Computed values

compound, space group, system, theory, remark, result, experimental value
pyrargyrite (silver thioantimonite), -, -, HISS+SOC, -, computed direct band gap 2.784 eV, -
ZrGaAl2, I4/mmm, under 15 GPa, SCAN, -, atomic volume 16 A^3/atom, -
ordered Si1.5Ge0.5C3, Cm, ε_biax = -0.75% in the (100) plane, RS-DDH, -, computed direct band gap 1.826 eV, -
Mn2FePb, P4/mmm, -, PBEsol+SOC, -, electronic density of states near the Fermi level (within about 0.4 eV) 0.904 states/eV per atom; maximum site-projected spin moment 2.877 μ_B; magnitude of the largest atomic orbital magnetic moment 0.058 μ_B, -
boron nitride, Fmm2, +1.5% shear deformation between [100] and [010], rVV10, without LO-TO splitting, highest phonon wavenumber at q = 0 (without LO–TO splitting) 1323 1/cm, "unstrained BN (hexagonal, AA' stacking, P63/mmc): highest zone-centre phonon = 1367 cm⁻¹ (infrared spectroscopy)"
MoPd4, R-3m, -, TM, -, electronic density of states near the Fermi level (within about 0.2 eV) 1.306 states/eV per atom, -
GdTeF, P4/nmm, -, r2SCAN, -, harmonic average of the effective mass of holes over crystal directions 0.365 m_0; Voigt–Reuss–Hill shear modulus 37.68 GPa; Young's modulus (Voigt–Reuss–Hill average) 96.40 GPa; elastic constant C11 128.0 GPa; elastic constant C12 61.98 GPa; elastic constant C13 56.78 GPa, -
RuCuGa, P4/nmm, -, r2SCAN, -, electronic density of states near the Fermi level (within about 0.2 eV) 0.588 states/eV per atom, -
AuInSn, P42/mmc, -, HSE06, without LO-TO splitting, highest phonon wavenumber at q = 0 (without LO–TO splitting) 144 1/cm, -
AuPbBi, P3m1, -, PET-OMat-S (machine-learned potential), -, enthalpy of formation 0.0 eV per atom, -
NaHg2AlS4, I-42m, -, HSE06, -, frequency of the lowest Γ-point optical mode (negative values denote imaginary frequencies) 23.58 1/cm, -
Ga2TeSe, R3m, -, LDA, -, atomic volume 26 A^3/atom, -
cesium sodium iron chloride double perovskite, -, +0.75% shear deformation between [001] and [110], PBEsol, without LO-TO splitting, highest phonon wavenumber at q = 0 (without LO–TO splitting) 285 1/cm, "unstrained Cs2NaFeCl6 (Fm-3m): highest zone-centre phonon = 299.7 cm⁻¹ (single crystal, 110 K, polarised Raman scattering)"
AgCuNiSnTe4, I-4, -, MACE-MPA-0 (machine-learned potential), -, incompressibility 46 GPa, -
zinc-blende MgSe, F-43m, at 0.5 GPa, r2SCAN, -, lattice parameter a 5.919 Å; mass density 3.307 g/cm³; average nearest-neighbor distance 2.563 Å; shortest bond length from Mg to its first coordination sphere 2.563 Å; distance from magnesium to the furthest atom in its first coordination sphere 2.563 Å; volume change -0.968 %, "MgSe (rock salt, Fm-3m) at ambient pressure: density = 4.21 g/cm³"
sodium yttrium sulfide, P-3m1, -, PBEsol, -, atomic volume 23 A^3/atom, "NaYS2 (R-3m): volume = 22.49 Å³/atom (302 K, diffraction)"